1. Sn2GeSiO8 (Cmm2), +3% biaxial strain in the (010) plane, other dimensions held: PBE computed band gap 0.5 eV
2. WSSe (P-3m1): GW (G0W0 from PBE) computed smallest direct gap 2.217 eV [measured: WSSe (alloy, P63/mmc): optical gap 1.77 eV (1 layer, micro-photoluminescence peak)]
3. Hg3Co3B4O12 (#146): r2SCAN largest spin moment on one atom 2.670 μB
4. silver aluminum antimonide (Ag6AlSb) (#25), +2% [010] uniaxial strain: vdW-DF-C09 density of states within about 0.2 eV of the Fermi level 0.276 states/eV per atom